Calculated properties

formula & space group & case & theory & result & experimental value \\
\hline
rhombohedral MgCd$_2$Zn$_2$O$_5$ & R3m, #160 & - & PBE+D3(BJ) & volume 14 Å³/atom & - \\
hcp Fe & - & uniaxial strain ∥ [11-20]: +3% & EAM (force field) & energy relative to the unstrained cell 1.877 meV/atom; uniaxial stress, positive in tension 2.068 GPa & - \\
cubic CsGeI3 & Pm-3m & - & r2SCAN & volume 42 Å³/atom & CsGeI3 (R3m): volume = 42.79 Å³/atom (293 K, diffraction) \\
4H-ZnS & P6$_3$mc, #186 & biaxially strained by -3% in the (0001) plane & WC & calculated smallest direct gap 1.892 eV & unstrained ZnS (4H, P63mc): band gap = 3.85 eV \\
orthorhombic KNbO$_3$ & Amm2, #38 & initial structure: Pm & B3PW91 & calculated band gap 3.7 eV & - \\
MnP-type NiSi & - & uniaxial strain ∥ [010]: +0.5% & PBE & density of states within about 0.2 eV of the Fermi level 0.254 states/eV per atom; energy relative to the unstrained cell 0.086 meV/atom; uniaxial stress, positive in tension 0.508 GPa & - \\
orthorhombic CoNi$_2$B$_3$ & Amm2, #38 & biaxially strained by +1% in the (001) plane & PBE & density of states within about 0.4 eV of the Fermi level 0.413 states/eV per atom; energy relative to the unstrained cell 2.226 meV/atom; mean in-plane stress, positive in tension 4.333 GPa & - \\
orthorhombic ordered Zr$_{0.5}$Ti$_{0.5}$Si$_2$ & F222, #22 & biaxially strained by +1.6% in the (010) plane & r2SCAN & lattice constant a 5.030 Å; lattice constant b 8.461 Å; lattice constant c 8.914 Å; density 4.403 g/cm³; mean distance to the nearest neighbour 2.635 Å; shortest distance from Si to its first shell of neighbours 2.613 Å & - \\
rhombohedral CsTe$_2$O$_6$ & R-3m, #166 & - & PBEsol & energy of formation -1.3 eV/atom & - \\
rhombohedral SnLa$_2$TiO$_6$ & R-3, #148 & - & PBE & volume 15 Å³/atom & - \\
FePtPdNi & P2/m & - & EAM (force field) & bulk modulus 195 GPa & - \\
Ba2Pd4PGe3 & P4mm & - & PBE & energy of formation -0.6 eV/atom & - \\